r²SCAN run on lutetium manganese boride (LuMn3B2) [P6/mmm] finished: modulus of rigidity (G) = 114 GPa, Young modulus = 273 GPa
r2SCAN+rVV10 run on mercury cadmium zinc selenide (Hg2CdZnSe4) [I-4] finished: modulus of rigidity (G) = 16 GPa, Young modulus = 45 GPa
r²SCAN run on V2Be3Si [R-3m] finished: modulus of rigidity (G) = 183 GPa, Young modulus = 414 GPa
r2SCAN+rVV10 run on Al5Se8 [R-3m] finished: modulus of rigidity (G) = 27 GPa, Young modulus = 69 GPa
r2SCAN+rVV10 run on karrooite (magnesium dititanate) finished: modulus of rigidity (G) = 79 GPa, Young modulus = 208 GPa [experimental value: Young's modulus 241 GPa (polycrystal)]
r2SCAN+U run on Cu2Zn3(AsO4)3 [C2/c] finished: modulus of rigidity (G) = 39 GPa, Young modulus = 106 GPa
r2SCAN+U run on strontium magnesium nickel oxide (SrMg30NiO32) [P4/mmm] finished: modulus of rigidity (G) = 125 GPa, Young modulus = 299 GPa
r²SCAN run on Na4Ga3Ti3O12I [P-43n] finished: modulus of rigidity (G) = 17 GPa, Young modulus = 46 GPa
r²SCAN run on GaAl4N5 [Imm2] finished: modulus of rigidity (G) = 128 GPa, Young modulus = 318 GPa
r²SCAN run on potassium barium tantalum oxide (KBa3Ta4O12) [Im-3m] finished: modulus of rigidity (G) = 112 GPa, Young modulus = 283 GPa
r²SCAN run on TiTa2O4N2 [P4_2/mnm] finished: modulus of rigidity (G) = 126 GPa, Young modulus = 324 GPa
r²SCAN run on Pd5BH4 [I4] finished: modulus of rigidity (G) = 29 GPa, Young modulus = 83 GPa
r²SCAN run on LuBiTeO6 [P2_12_12_1] finished: modulus of rigidity (G) = 55.3 GPa, Young modulus = 146 GPa
r²SCAN run on TiNi2Zn [Fm-3m] finished: modulus of rigidity (G) = 60 GPa, Young modulus = 162 GPa
r²SCAN run on MgHf3CN3 [Pm-3m] finished: modulus of rigidity (G) = 198 GPa, Young modulus = 469 GPa
r2SCAN+D4 run on TeS2 [R-3m] finished: modulus of rigidity (G) = 17 GPa, Young modulus = 42 GPa
r2SCAN+D4 run on AsP [Pnma] finished: modulus of rigidity (G) = 23 GPa, Young modulus = 55 GPa
r2SCAN+rVV10 run on GeSiSe2 [P2_1/m] finished: modulus of rigidity (G) = 19 GPa, Young modulus = 47 GPa
r²SCAN run on Ba3Be4Si4B4O21 [Pmn2_1] finished: modulus of rigidity (G) = 85 GPa, Young modulus = 206 GPa
r²SCAN run on scandium molybdenum oxide (Sc6MoO12) [R-3] finished: modulus of rigidity (G) = 80 GPa, Young modulus = 209 GPa
r²SCAN run on CuBeAlO3 [P3m1] finished: modulus of rigidity (G) = 106 GPa, Young modulus = 270 GPa
r2SCAN+rVV10 run on sodium silver indium selenide (NaAgIn2Se4) [P2/c] finished: modulus of rigidity (G) = 28 GPa, Young modulus = 72 GPa
r²SCAN run on Mn5Fe2 [Cmmm] finished: modulus of rigidity (G) = 82 GPa, Young modulus = 190 GPa
r²SCAN run on RbNi2P2 [I4/mmm] finished: modulus of rigidity (G) = 29 GPa, Young modulus = 71 GPa
r2SCAN+rVV10 run on indium aluminum sulfide (In4Al2S9) [P6_3cm] finished: modulus of rigidity (G) = 24 GPa, Young modulus = 62 GPa
r²SCAN run on MgAl2SiP4 [Cm] finished: modulus of rigidity (G) = 44 GPa, Young modulus = 112 GPa
r2SCAN+rVV10 run on testibiopalladite (PdSbTe) finished: modulus of rigidity (G) = 37 GPa, Young modulus = 99 GPa
r²SCAN run on aluminum phosphide (Al17P6) [P-4m2] finished: modulus of rigidity (G) = 42 GPa, Young modulus = 108 GPa
r²SCAN run on K2Pd intermetallic [I4/mmm] finished: modulus of rigidity (G) = 4 GPa, Young modulus = 12 GPa
r²SCAN run on aluminum germanide (AlGe) [P-1] finished: modulus of rigidity (G) = 43 GPa, Young modulus = 106 GPa
r2SCAN+rVV10 run on cesium tin telluride (Cs2SnTe3) [P2_1/c] finished: modulus of rigidity (G) = 5 GPa, Young modulus = 13 GPa
r²SCAN run on TmOs2 intermetallic [P6_3/mmc] finished: modulus of rigidity (G) = 51 GPa, Young modulus = 143 GPa